C2H8ZnN2O4Te2 [P21/c], at 8 GPa by rVV10 (remark: doubtful) => mean electron effective mass 1.02 electron masses
Pt3O8 [No. 148], -1% (0001) biaxial strain by PBEsol => volume 10.4 Å³ per atom
ZrSc2PbO6 [No. 155] by LDA => calculated band gap 2.25 eV
Al2NiMn2B2 [No. 65] by PBEsol => density 5.939 g/cm³, mean distance to the nearest neighbour 2.112 Å, lattice constant a 2.838 Å, lattice constant b 17.10 Å, lattice constant c 2.813 Å, mean distance from the Ni site to its 8 nearest neighbours 2.470 Å
Ni4MnCo [No. 6], with the lattice vectors of CoPtNi4 by HSE06 => net magnetic moment 1.51 μB per atom
NiTa2 [No. 139] by revTPSS => volume 15.2 Å³ per atom [expt.: NiTa2 (I4/mcm): volume 15.55 Å³/atom (diffraction)]
Cd4OS3 [Pmn21] by SevenNet-l3i5 (machine-learned potential) (remark: without LO-TO splitting) => highest zone-center phonon frequency 364 cm⁻¹
Cu6AlSn [P-6m2] by LDA (remark: doubtful: it includes the strain energy of another functional's geometry) => formation energy -0.07 eV per atom